DFT results

Q: What does r²SCAN give for α-quartz SiO2?
A: The volume per atom is 12.6 Å³/atom.
In the lab, it shows a volume of 12.57 Å³/atom (diffraction).

Task: estimate the r²SCAN result for the barium strontium uranium oxide Ba2SrUO6 [P2_1/c].
Answer: volume per atom 17.4 Å³/atom

Task: estimate the r2SCAN+rVV10 result for hexagonal Rb2GeF6 [P6_3mc].
Answer: volume per atom 15.7 Å³/atom
In the lab, it shows a volume of 16.35 Å³/atom (diffraction).

Q: What does r²SCAN give for the hafnium titanium cobalt silicide Hf2TiCo2Si3 [Cmcm]?
A: The volume per atom is 14.6 Å³/atom.

Task: estimate the r2SCAN+U result for K2Mg3Ge5O14 [P-1] (no spin).
Answer: volume per atom 12.9 Å³/atom

Q: What does r²SCAN give for CuGaGeTe4 [I-4]?
A: The volume per atom is 29.6 Å³/atom.

Q: What does r2SCAN+U give for calcite-type CrBO3?
A: The volume per atom is 8.7 Å³/atom.
As measured, it has a volume of 8.59 Å³/atom (diffraction).

Task: estimate the r²SCAN result for cubic Laves phase MgZn2.
Answer: volume per atom 16.1 Å³/atom
When MgZn2 (P63/mmc) is measured, the volume is 16.23 Å³/atom (diffraction).

Q: What does HSE give for BaSrMgWO6 [F-43m]?
A: The volume per atom is 12.8 Å³/atom.

Q: What does HSE give for Ba4Hf3TiO12 [Amm2]?
A: The volume per atom is 14.2 Å³/atom.

Task: estimate the r²SCAN result for the barium palladium oxide Ba4PdO6 [R-3c].
Answer: volume per atom 17.4 Å³/atom

Q: What does r²SCAN give for the yttrium platinum germanide YPt2Ge [Pnma]?
A: The volume per atom is 18.2 Å³/atom.

Task: estimate the r²SCAN result for Zr4CN [I4_1md].
Answer: volume per atom 16.7 Å³/atom

Q: What does r²SCAN give for the niobium vanadium carbide NbV2C [C2/m]?
A: The volume per atom is 12.7 Å³/atom.

Q: What does HSE06+D3 give for Sc2TeS2 [P-3m1]?
A: The volume per atom is 23.1 Å³/atom.

Task: estimate the r2SCAN+rVV10 result for AlAsO3 [R-3].
Answer: volume per atom 12.3 Å³/atom